Within revTPSS, A15 PtMo3 is found to have a theoretical energy gap of 0.00 eV. In experiments on PtMo3 (Pm-3n), the band gap is 0 eV (A15, a metal, no gap).
Within r2SCAN, MoCoB in Pnma is found to have a theoretical energy gap of 0.00 eV.
Within r2SCAN, Ni4NaH8 in C2/m, #12 is found to have a theoretical energy gap of 0.00 eV.
VRbBr3 in P6_3/mmc, #194 was studied in HSE06, where its theoretical energy gap equals 4.11 eV.
BiSiTe3 in P-31m, #162 was studied in HSE06, where its theoretical energy gap equals 1.18 eV. In experiments on BiSiTe3 (R-3), the band gap is 0.25 eV (infrared absorption edge).
Within r²SCAN+rVV10, Ruddlesden-Popper TiSr2O4 in I4/mmm, #139 is found to have a theoretical energy gap of 2.44 eV. In the lab, it shows an optical gap of 3.46 eV (from a Tauc plot for an indirect gap, at an unstated temperature, by diffuse reflectance, on a powder).
Within HSE06, Fe4CoZnO8 in F-43m, #216 is found to have a theoretical energy gap of 1.88 eV. In the lab, Fe4CoZnO8 (alloy, Fd-3m) shows a band gap of 1.31 eV (diffuse reflectance).
BP4S3Br3 in P2_1/m, #11 was studied in DD-r²SCANH with spin-orbit coupling, where its theoretical energy gap equals 4.37 eV.